Computed values

tetragonal Li4LaAsI4 (space group I4/mmm) by r2SCAN+rVV10 => electron density-of-states effective mass 0.54 m_e, smallest principal value of the conduction-band effective mass tensor 0.16 m_e, energy separation to the next conduction band at the CBM 0.29 eV, valence-band DOS effective mass 0.98 m_e, minimum eigenvalue of the hole effective-mass tensor 0.19 m_e, splitting between the top two valence bands at the VBM 0.00 eV
monoclinic CdP4 (space group P2_1/c) by r2SCAN+rVV10 => theoretical density 3.85 g/cm^3, E_hull (compound itself excluded from the hull) -30 meV per atom, cohesion energy 3.24 eV atom⁻¹; vs observed: density = 3.9 g/cm³ (monoclinic)
monoclinic CsCuI4 (space group Cm) by r2SCAN+rVV10, from the optical spectrum => ωp,intra 3.67 eV
trigonal Li2HfN2 (space group P-3m1) by r²SCAN => effective mass of electrons 0.74 m_e
rhombohedral Ti2Ta2CN3 (space group R-3m) by r²SCAN => net magnetization 0.00 μB per atom
half-Heusler ScPtSb (space group F-43m) by HSE06+D3 => computed minimum direct band gap 1.79 eV, theoretical density 9.90 g/cm^3
tetragonal BaAgO2 (space group P4/mmm), wavelength: 633, thickness: 200 by PBEsol, from the optical spectrum => ωp,intra 4.30 eV
rhombohedral Th2SbTe (space group R-3m) by GGA-PBEsol => net magnetization 0.00 μB per atom
TlCa2SbTe4 (space group Cmmm) by rev-vdW-DF2 => atomic volume 32.9 Å^3/atom
cubic Sr2CoSeO6 (space group Fm-3m) by r²SCAN => largest atom-resolved magnetic moment 2.49 Bohr magnetons, magnetization 0.00 T, energy of the lowest non-ferromagnetic order relative to the ferromagnetic state -45 meV per magnetic atom
SrYbIn4 (space group P-6m2) by r²SCAN => ΔHf -0.59 eV atom⁻¹
K2Ti2O5·2H2O (space group C2/m) by HSE => computed minimum direct band gap 5.13 eV
Rb4HgAs2 (space group R-3m) by HSE => computed minimum direct band gap 1.32 eV
monoclinic ScI2Cl (space group C2/m) by r2SCAN+rVV10 => maximum zone-center phonon frequency without the nonanalytic correction 307 1/cm, phonon frequency ω of the strongest Raman-active mode with 120 < ω < 400 cm⁻¹ 195 1/cm, dS/dΩ of the strongest Raman line within 120–400 cm⁻¹ 312.2 10⁻⁹ per cm and steradian, total Raman efficiency S_tot in the 120–400 cm⁻¹ window without LO lines 456.4 10⁻⁹ per cm and steradian, contribution of the strongest Raman mode between 120 and 400 cm⁻¹ to the total peak area above 50 cm⁻¹ (without longitudinal optical modes) 19 %
monoclinic NaSb(PO4)2 (space group C2/m) by r²SCAN => theoretical density 3.61 g/cm^3, E_hull (compound itself excluded from the hull) 9 meV per atom, cohesion energy 4.89 eV atom⁻¹
orthorhombic Cs3TaSe4 (space group Pnma) by HSE => computed minimum direct band gap 3.31 eV
cubic Li2RhAs (space group F-43m) by r²SCAN => planar-surface αs 33 %, localised surface plasmon Q factor (−ε1/ε2) for 633 nm light 0.30, reflectance at 633 nm 46 %, luminous transmittance in daylight (10 nm film) 41 %, absolute reflectance anisotropy between polarizations at 633 nm 0 points, imaginary part of the interband dielectric function averaged over 800–2500 nm 13.6
orthorhombic ScOCl (space group Pmmn) by r2SCAN+rVV10 with independent particles and HSE06's gap, at 589 nm => refractive-index anisotropy Δn at 589 nm (when below the direct energy gap) 0.109, refractive index at 589 nm (for photon energies below the direct gap) 1.88
rock-salt LuBi by GGA-PBEsol => electrical resistivity at 300 K 20.2 μΩ-cm; vs observed: resistivity = 21.6 μΩ cm (single crystal, 300 K, four-probe)
rhombohedral RbBO2 (space group R-3c) by r2SCAN+rVV10 => ΔHf -2.48 eV atom⁻¹; vs observed: formation enthalpy = -971 kJ/mol, or -2.516 eV/atom (298 K)
K2SnI4 (space group C2/m) by r2SCAN+rVV10 => computed Kane parameter Ep for the transition across the lowest direct bandgap 1.40 eV
orthorhombic Hg(OH)F (space group Pmn2_1) by r2SCAN+rVV10 => dh 2.9 pC/N, lowest principal piezoelectric d coefficient (E ∥ polar axis) -6.1 pC/N, largest shear piezoelectric strain constant 14.2 pC/N, largest squared coupling factor of the thickness-shear mode 2.0 %
orthorhombic Au2HgAs2 (space group Cmcm), temperature: 600 by self-consistent phonons (a learned potential corrected by r2SCAN+rVV10, on DFT's structure as the potential relaxed it when warm) => static frequency of the softest supercell mode at 600 K from SCPH with an r2SCAN-corrected MLIP 9 1/cm, static frequency of the softest cell-doubling mode at 600 K (SCPH, r2SCAN-corrected potential) 9 1/cm, static frequency of the lowest-lying zone-centre optic mode at 600 K by SCPH with an interatomic potential corrected to the r2SCAN level 14 1/cm, lattice anharmonicity σ at 600 K calculated by SCPH with an r2SCAN+rVV10-corrected machine-learning force field 0.36, volume at 600 K from SCPH with an r2SCAN-corrected machine-learned potential 24.54 Å^3/atom, F_vib(600 K, SCPH, r2SCAN-corrected MLIP) -239.4 meV per atom
ThBiPo (space group P4/nmm) by phonons alone in PBEsol, at 300 K => 300 K mean free path of conduction electrons 9.7 nm
SrMg6P2 (space group P4/mmm) by r²SCAN => atomic volume 22.4 Å^3/atom
cubic Na16PdO7 (space group Fm-3m), gap: G0W0 by the Bethe-Salpeter equation (on r2SCAN's bands) => Eb^BSE (lowest singlet exciton) 0.610 eV, total oscillator strength f_tot of the first bright exciton 3.24 per nm³, oscillator strength f of the lowest-energy bright exciton, maximized over light polarization 3.2 per nm³, singlet–triplet exchange splitting of the lowest exciton 573.5 meV
tetragonal Ta2BeGe2 (space group P4/mbm) by GGA-PBEsol => net magnetization 0.00 μB per atom
orthorhombic CaPdSb (space group Pnma) by r²SCAN => theoretical density 6.56 g/cm^3, E_hull (compound itself excluded from the hull) -55 meV per atom, cohesion energy 3.92 eV atom⁻¹, density of states at the Fermi level 0.46 per eV per atom
K2SeS2 (space group Cmc21) by an optimally tuned hybrid (PBE-based) => optimally tuned αSR 34.1 %, WF spread Ω for the orbital used to tune the hybrid 3.85 Å²
Pt8Si (space group Cmmm) by r²SCAN => mean absorption cross section per unit volume of a small sphere in water at wavelengths from 700 to 1350 nm 3.0 μm² per μm³, mean absorption cross section per unit volume of a small sphere in water at wavelengths from 400 to 700 nm 15.3 μm² per μm³
tetragonal CoHg2 (space group P4/mmm) by r²SCAN => ΔHf 0.26 eV atom⁻¹
tetragonal Y2SnTe (space group P4/mmm) by r²SCAN => net magnetization 0.00 μB per atom